Computed values

Within DFT-r2SCAN, a (1 0 0)-oriented surface of ordered Mg0.8Zn0.2O (space group C2/m, monoclinic) (8.6 Å film) is found to have an electron affinity of 4.00 eV.

K2O6BrCl (space group R3m) was studied in SevenNet-0 (machine-learned potential), where its elastic constant C44 equals 4.01 GPa, its highest zone-centre vibration of the computed cell equals 860.9 cm⁻¹, its energy of mixing from KO3Br and KO3Cl in the R3m structure equals 4.984 meV/atom, its Poisson's ratio (Hill average) equals 0.348, its longitudinal speed of sound in a polycrystal equals 2.688 km/s and its transverse speed of sound in a polycrystal equals 1.297 km/s.

Within PET-MAD-S 1.6 (machine-learned potential), the (110) surface of Nb2WMo2 (space group C2/m) (12.7 Å film) is found to have a surface energy of 2.96 J/m2.

Within DFT-PBEsol, the (100) surface of Pb4SSe2Te (space group C2/m) (21.3 Å film) is found to have an electron affinity of 4.58 eV.

Within PBE+D3(BJ), S-site N (N_S) (next to 3 Ta) in TaMoS2Se2 (space group P3m1, trigonal) (1 in 8) (remark: doubtful) is found to have a density of states within about 0.4 eV of the Fermi level of 0.340 states/eV per atom.

Within vdW-DF-cx, vacancy-ordered double perovskite Cs2SnBr6 is found to have a calculated smallest direct gap of 1.236 eV.

A (0 1 0)-oriented surface of ordered Ga0.5Al0.5N (space group Pmc21, orthorhombic) (5.4 Å film) was studied in PET-MAD-S 1.6 (machine-learned potential), where its surface energy equals 1.74 J/m2.

Within DFT-PBEsol, a neutral Ga-site vacancy (V_Ga) in CuAu-ordered GaP0.5As0.5 (32-atom cell) is found to have a mean outward shift of the defect site's first shell of neighbours of -0.259 Å and a largest shift of a host atom of 0.381 Å.

As measured, SiC (cubic, F-43m) has an ionisation energy of 7 eV (photoemission threshold). A sheet of SiC (space group P-6m2) (2 layers) was studied in HSE06@PBE (remark: doubtful), where its ionization potential equals 5.27 eV.

A neutral Al-site vacancy (V_Al) (site 2 of 3) in ordered In0.5Al0.5N (space group Cm, monoclinic) (36-atom cell, from the pure elements) was studied in DFT-PBEsol, where its formation energy equals 9.47 eV.

A (0 1 0)-oriented surface of ordered Hf0.5Ti0.5O2 (space group Pc, monoclinic) (14.2 Å film) was studied in DFT-PBEsol, where its mean distance to the nearest neighbour equals 1.903 Å, its distance between the film's outermost nuclei equals 13.73 Å and its shortest distance between two atoms equals 1.809 Å.

Within RPBE, ScInGaN3 (space group P3m1, trigonal) is found to have a mean electronic relative permittivity of 9.185.

CsPbCl3 (space group Amm2, orthorhombic) was studied in DFT-r2SCAN (remark: doubtful: it includes the strain energy of another functional's geometry), where its formation energy equals -1.78 eV/atom.

Within DFT-PBE, a (0 1 0)-oriented surface of Ta2GeTe (space group Imm2, orthorhombic) (5.4 Å film) is found to have a density of states within about 0.2 eV of the Fermi level of 0.713 states/eV per atom.

A (10-10)-oriented surface of hexagonal ZnS (10.0 Å film) was studied in DFT-PBE, where its mean distance to the nearest neighbour equals 2.297 Å, its distance between the film's outermost nuclei equals 8.113 Å and its shortest distance between two atoms equals 2.225 Å.

Within DFT-PBEsol, Ni-site Co (Co_Ni) in hexagonal NiSe (space group P63/mmc, hexagonal) (1 in 16) is found to have a substitution energy of 0.16 eV.

Within DFT-PBE, the (0001) surface of geikielite (MgTiO3) (space group R-3) (9.4 Å film) is found to have an ionization potential of 4.28 eV.

Within DFT-PBEsol, a neutral As-site vacancy (V_As) in BaMn2As2 (space group I4/mmm, tetragonal) (25-atom cell) is found to have a mean outward shift of the defect site's first shell of neighbours of -0.185 Å and a largest shift of a host atom of 0.190 Å.

Within DFT-PBEsol, a (1 0 0)-oriented surface of Li2CrF6 (space group P42/mnm, tetragonal) (9.1 Å film) is found to have a work function of 7.84 eV.

Within DFT (LDA), Hf-site Ta (Ta_Hf) (site 1 of 2) in Hf4NbN5 (space group R-3m, rhombohedral) (8.33% Ta) is found to have a density of states within about 0.4 eV of the Fermi level of 0.291 states/eV per atom.

A (1 1 0)-oriented surface of diamond (C) (8.8 Å film, hydrogen-capped) was studied in DFT-PBEsol, where its electron affinity equals 1.00 eV.

MnNi2Ge2 (space group Cmcm, orthorhombic) was studied in DFT-PBE, where its volume equals 14.2 Å³/atom.

A sheet of GaSe was studied in MACE-MPA-0 (machine-learned potential), where its mean in-plane Young's modulus of the sheet equals 63.62 N/m.

A (100)-cut slab of InSb (about 14 Å thick, with P for the outermost Sb) was studied in DFT-PBEsol, where its mean distance to the nearest neighbour equals 2.817 Å, its height between the outermost atoms equals 10.71 Å and its distance from a replaced site to the nearest atom of the rest of the film equals 2.651 Å.

Within PET-OMAD-S (machine-learned potential), TiNbC2 (space group R-3m) is found to have a formation energy of -0.82 eV/atom.

Within r2SCAN+D3(BJ), Bi substituting for Se in TaWS2Se2 (space group P-6m2) (1 in 8) is found to have a lattice constant a of 3.307 Å, a lattice constant c of 12.82 Å, a mean distance from the doped site to its 3 nearest neighbours of 2.916 Å and a change in volume per atom of 1.513 %.

Zr-site Ta (Ta_Zr) in D023 ZrAl3 (12.5% Ta) was studied in DFT-PBE, where its density of states within about 0.4 eV of the Fermi level equals 0.283 states/eV per atom.

Within DFT-PBEsol, a neutral In-site vacancy (V_In) (site 1 of 4) in In2AlP2Sb (space group P3m1, trigonal) (36-atom cell) is found to have a mean outward shift of the defect site's first shell of neighbours of -0.478 Å and a largest shift of a host atom of 0.582 Å.

Experimentally, Al2O3 (C2/m) has a volume of 9.37 Å³/atom (diffraction). theta-Al2O3 was studied in DFT (LDA), where its volume equals 9.1 Å³/atom.

Ba2FeTaO6 (space group P4/mmm) was studied in BLYP (remark: doubtful: it includes the strain energy of another functional's geometry), where its formation energy equals -2.79 eV/atom.

K9Te3H2F (space group P-3m1, trigonal) was studied in DFT-PBEsol, where its electron effective mass equals 0.46 m_e.

Te-site Sb (Sb_Te) in a sheet of MoTe2 (12.5% Sb) was studied in DFT-HSE06 (remark: doubtful: the k-mesh, or the interpolation on it, may be too coarse), where its net spin moment of the cell equals 0.000 μB and its largest spin moment on one atom equals 0.000 μB.